DFT results

ZrSi2-type hafnium digermanide, -1.5% biaxial strain in the (010) plane by DFT-r2SCAN → cell volume per atom 17.5 Å³ per atom [observed: unstrained HfGe2 (Cmcm): volume = 18.03 Å³/atom (diffraction)]
indium aluminum phosphide (In5AlP6) (#156) by DFT (LDA) → cell volume per atom 24.0 Å³ per atom
ordered Sc0.5Ga0.25Al0.25N (#10), +1% uniaxial strain along [100] by DFT-PBEsol → cell volume per atom 10.1 Å³ per atom
HgSbOSe (C2) by DFT-r2SCAN (remark: doubtful: this method may have relaxed the cell to another structure than the given one) → cell volume per atom 23.3 Å³ per atom
In3P2As (#164), -0.5% uniaxial strain along [0001] by DFT-PBEsol → cell volume per atom 21.0 Å³ per atom
CdAl2S4 (cadmium thioaluminate) (#111) by DFT-r2SCAN → cell volume per atom 22.6 Å³ per atom [observed: CdAl2S4 (I-4): volume = 22.82 Å³/atom (diffraction)]
TaPSe (#71) by DFT-PBEsol (remark: doubtful: it relaxed to a cell whose proportions differ from the given one's by over 8%) → cell volume per atom 17.0 Å³ per atom
Ir2Cu2Ag (C2/m) by DFT-r2SCAN → cell volume per atom 13.8 Å³ per atom
WMn2Pt intermetallic (#123) by TM (remark: doubtful) → cell volume per atom 13.6 Å³ per atom
Si5C3 (#121) by DFT-r2SCAN → cell volume per atom 12.4 Å³ per atom
Mg2La2Ag3AuAl2 (#5) by TM → cell volume per atom 22.0 Å³ per atom
aluminum gallium telluride (AlGaTe3) (#9) by SevenNet-0 (machine-learned potential) → cell volume per atom 33.0 Å³ per atom
ScGaAl intermetallic (#51) by DFT-PBEsol → cell volume per atom 17.5 Å³ per atom
Ga2AlP2As (#164), at 1.5 GPa by MACE-MPA-0 (machine-learned potential) → cell volume per atom 17.0 Å³ per atom
cesium yttrium tin chloride (CsYSnCl6) (#149), -1.5% biaxial strain in the (0001) plane by r2SCAN+SOC → cell volume per atom 37.8 Å³ per atom
Zn3BiClI2 (#6) by B1WC → cell volume per atom 31.9 Å³ per atom
SrCd2As2O8 (#148) by r2SCAN+D3(BJ) → cell volume per atom 12.6 Å³ per atom
Mg2ScSn intermetallic (#123) by BEEF-vdW → cell volume per atom 22.0 Å³ per atom
alpha-lithium oxide, +0.8% biaxial strain in the (110) plane by r2SCAN+D3(BJ)-ATM → cell volume per atom 7.9 Å³ per atom [observed: unstrained Li2O (Fm-3m): volume = 8.26 Å³/atom (diffraction)]
ordered Mo0.25W0.75O3 (#6), -0.8% biaxial strain in the (001) plane by DFT-HSE06 → cell volume per atom 13.8 Å³ per atom
beryllium cadmium zinc telluride (BeCd2Zn2Te5) (#44) by DFT-PBEsol → cell volume per atom 29.0 Å³ per atom
ordered Y3Zn2Al0.5Ga0.5 (#12) by SevenNet-0 (machine-learned potential) → cell volume per atom 23.1 Å³ per atom
Rb3TaSe2Po2 (#42) by rev-vdW-DF2 → cell volume per atom 40.4 Å³ per atom
Sc3GaN4 (Pmmm), +1.6% biaxial strain in the (010) plane by DFT-PBEsol → cell volume per atom 11.0 Å³ per atom
Ba3B2Ti3O12 (#189), +0.8% biaxial strain in the (0001) plane by PET-OMat-S+D3(BJ) (machine-learned potential) → cell volume per atom 13.1 Å³ per atom [observed: unstrained Ba3B2Ti3O12 (P-62m): volume = 13.03 Å³/atom (diffraction)]
ScPb intermetallic (#63) by DFT (LDA) → cell volume per atom 23.6 Å³ per atom
PbTiO3 (C2/m) by CHGNet 0.3.0 (machine-learned potential) → cell volume per atom 14.2 Å³ per atom [observed: PbTiO3 (P4mm): volume = 12.63 Å³/atom (diffraction)]
MgPd2Sn intermetallic (#225) by r2SCAN-L → cell volume per atom 17.0 Å³ per atom
ordered Ni2Ge0.5Si0.5 (#99) by DFT-PBEsol → cell volume per atom 11.6 Å³ per atom
NaNO3 (R32) by DFT (LDA) → cell volume per atom 11.7 Å³ per atom [observed: NaNO3 (R-3c): volume = 12.69 Å³/atom (diffraction)]
Sn4AsSbBr2 (#10) by OFR2 → cell volume per atom 29.2 Å³ per atom
VNO5 (#129) by vdW-DF2 → cell volume per atom 11.2 Å³ per atom